According to PBEsol, Pt14CrNb (P-1) has a volume of 15.0 Å³/atom.
At the PBEsol level, Zr3O (P6_322) shows a volume of 17.4 Å³/atom. Experimentally, Zr3O (R-3c) has a volume of 17.83 Å³/atom (diffraction).
At the HSE06 level, ordered Mg0.25Zn0.75S0.25Se0.75 (Cm) shows a volume of 23.1 Å³/atom.
At the PET-OMat-S (machine-learned potential) level, Ni2PtCo3 (P3m1) shows a volume of 11.9 Å³/atom.
At the WC level, CsBr2 (I4/mmm) shows a volume of 42.0 Å³/atom.
At the vdW-DF2 level, niobium disulfide (R3m) shows a volume of 21.8 Å³/atom.
At the PET-OMat-S (machine-learned potential) level, Hf6B3N2 (C2/m) shows a volume of 14.2 Å³/atom.
At the HSE06+D3 level, YLiBr4 (P2/m) shows a volume of 30.4 Å³/atom.